Task: estimate the r²SCAN result for monoclinic ordered YSc0.5Al0.5N2 (P2/m) (2 GPa).
Answer: a-axis lattice constant 5.635 Å, cell length b 3.249 Å, c-axis lattice parameter 5.667 Å, density 5.213 g/cm^3, ⟨dNN⟩ 2.254 Å and shortest bond length from Sc to its first coordination sphere 2.246 Å

Task: estimate the PBEsol result for monoclinic ordered In0.25Ga0.25Al0.5Sb (Pm) (ε = -1.5% along [001], all other strain components zero) (remark: doubtful: the gap is so narrow that the bands may be inverted).
Answer: harmonic average of the effective mass of holes over crystal directions 0.132 m_e

Q: What does EAM (force field) give for Mo3Al5 (P4/mmm)?
A: The compression modulus is 68 GPa.

Q: What does r2SCAN+rVV10 give for trigonal selenium (Se) (P3121)?
A: The harmonic average of the effective mass of holes over crystal directions is 0.370 m_e.
In the lab, it shows a hole mass of 1.4 m_e (trigonal, density-of-states).

Task: estimate the MACE-MPA-0 (machine-learned potential) result for monoclinic ordered In0.6Al0.2Ga0.2N (Cm).
Answer: compression modulus 125 GPa

Q: What does MACE-MPA-0+D3(BJ) (machine-learned potential) give for cubic BaZrO3 (Pm-3m) (on the lattice of SrZrO3)?
A: The compression modulus is 187 GPa.

Task: estimate the PBE result for Y3Ni2Si3 (Cmcm).
Answer: volume 18.2 Å³/atom

Q: What does PBE give for wurtzite indium antimonide (initial space group Cmc21)?
A: The stiffness matrix element C44 is 15.33 GPa, the energy difference ΔE with respect to the wurtzite phase is 0.00 meV per atom, the ν_VRH is 0.282, the empirically estimated Vickers hardness is 2.823 GPa, the longitudinal sound speed in the polycrystalline material is 3.384 km s⁻¹ and the S-wave velocity of the polycrystalline material is 1.864 km s⁻¹.
When InSb (F-43m) is measured, the Poisson's ratio is 0.298 (isotropic average of measured elastic constants), the microindentation hardness is 225 kgf/mm², the longitudinal speed of sound is 3.7 km/s and the transverse speed of sound is 1.91 km/s (293 K).

Q: What does MACE-MPA-0 (machine-learned potential) give for hexagonal CdIn2O6Sn (P-6m2)?
A: The volume is 14.4 Å³/atom.

Q: What does GW (G0W0 from PBE) give for tetragonal scandium niobate (ScNbO4) (P-4m2)?
A: The computed lowest direct bandgap is 3.327 eV.
Experimentally, ScNbO4 (P2/c) has an optical gap of 4.8 eV (from a fit with excitons, not a Tauc plot, at room temperature, by diffuse reflectance, on a powder).

Task: estimate the PBE+U result for trigonal Ba6MnO18Ti5 (P3m1).
Answer: net magnetic moment μ 0.10 Bohr magnetons per atom

Q: What does Stillinger-Weber (force field) give for rhombohedral S4Se3Zn7 (R3m) (R3m-type order, 14% pairs of dissimilar atoms)?
A: The E_rel (reference: R3m ordering, 29% unlike pairs) is -1.161 meV per atom.

Q: What does PET-OMat-S (machine-learned potential) give for ZrNbNi2 (Pm)?
A: The compression modulus is 158 GPa.

Q: What does SevenNet-0+D3(BJ) (machine-learned potential) give for α-cesium tin iodide?
A: The volume is 46.7 Å³/atom.
Experiment gives CsSnI3 (Pnma) a volume of 43.59 Å³/atom (300 K, diffraction).

Q: What does PBE give for CsSnF3 (Pm-3m)?
A: The heat of formation is -2.44 eV atom⁻¹.

Q: What does rev-vdW-DF2 give for L12 FeNi3 (Pm-3m) ((001)-plane biaxial strain: +2%, cell clamped out of plane)?
A: The net magnetic moment μ is 1.17 Bohr magnetons per atom.
When unstrained FeNi3 (Cu3Au type, Pm-3m) is measured, the saturation moment per atom is 1.2 μB (0 K, ordered state).

Q: What does LDA give for CsRbAgAuCl6 (F-43m)?
A: The density of states N(E) averaged over approximately EF ± 0.2 eV is 0.235 states/eV per atom.

Task: estimate the MACE-MPA-0 (machine-learned potential) result for orthorhombic FeO3Pt (Cmcm) (4 GPa).
Answer: volume 10.6 Å³/atom

Q: What does RPBE give for 4H-gold (P63/mmc) (uniaxial [0001] strain of +0.75%) (remark: doubtful: the k-mesh, or the interpolation on it, may be too coarse)?
A: The density of states N(E) averaged over approximately EF ± 0.2 eV is 0.295 states/eV per atom.

Task: estimate the LDA result for monoclinic CuIn2Sn (C2/m) (0.5 GPa).
Answer: computed Eg 0.00 eV

Q: What does PBE give for D022 tantalum trialuminide?
A: The Debye temperature from elastic constants is 508.8 K.

Task: estimate the SevenNet-l3i5 (machine-learned potential) result for rhombohedral nickel oxide (NiO) (R-3m).
Answer: volume 9.4 Å³/atom
Experiment gives NiO (Fm-3m) a volume of 9.12 Å³/atom (diffraction).

Q: What does WC give for rhombohedral NSiTiZr (R3m)?
A: The density of states N(E) averaged over approximately EF ± 0.2 eV is 0.541 states/eV per atom and the average electron speed at the Fermi level is 4.680 10⁵ m/s.

Task: estimate the r²SCAN result for cubic strontium hydride (SrH2) (Fm-3m).
Answer: computed Eg 1.26 eV

Q: What does PBE give for monoclinic Al2BGaN4 (Cm)?
A: The volume is 9.8 Å³/atom.

Task: estimate the r2SCAN+rVV10 result for cubic Hg3P4Sb2 (P-43m) (remark: doubtful).
Answer: density of states N(E) averaged over approximately EF ± 0.2 eV 0.141 states/eV per atom

Q: What does GW (G0W0 from PBE) give for antiperovskite FLi3O (Pm-3m)?
A: The computed Eg is 7.81 eV.

Task: estimate the PET-OMat-S (machine-learned potential) result for orthorhombic MoNb (Cmmm) (biaxial ε∥ = -1.5%, (100) plane).
Answer: volume 16.6 Å³/atom

Task: estimate the PET-OMat-S (machine-learned potential) result for tetragonal CHf2N (P4/mmm).
Answer: stiffness matrix element C44 155.7 GPa

Q: What does r²SCAN give for trigonal C5Ge (P3m1)?
A: The harmonic average of the effective mass of holes over crystal directions is 0.434 m_e.

Task: estimate the PBE result for cubic MnOsTi2 (Fm-3m) (6 GPa).
Answer: minimum optical phonon frequency ω_min at the Γ point (imaginary modes negative) 209.1 cm-1

Task: estimate the PBEsol result for BaSrTiHfO6 (I-4) (-2% biaxial strain in the (110) plane).
Answer: energy difference ΔE with respect to the unstrained lattice 13.61 meV per atom and average in-plane stress (tensile positive) -8.434 GPa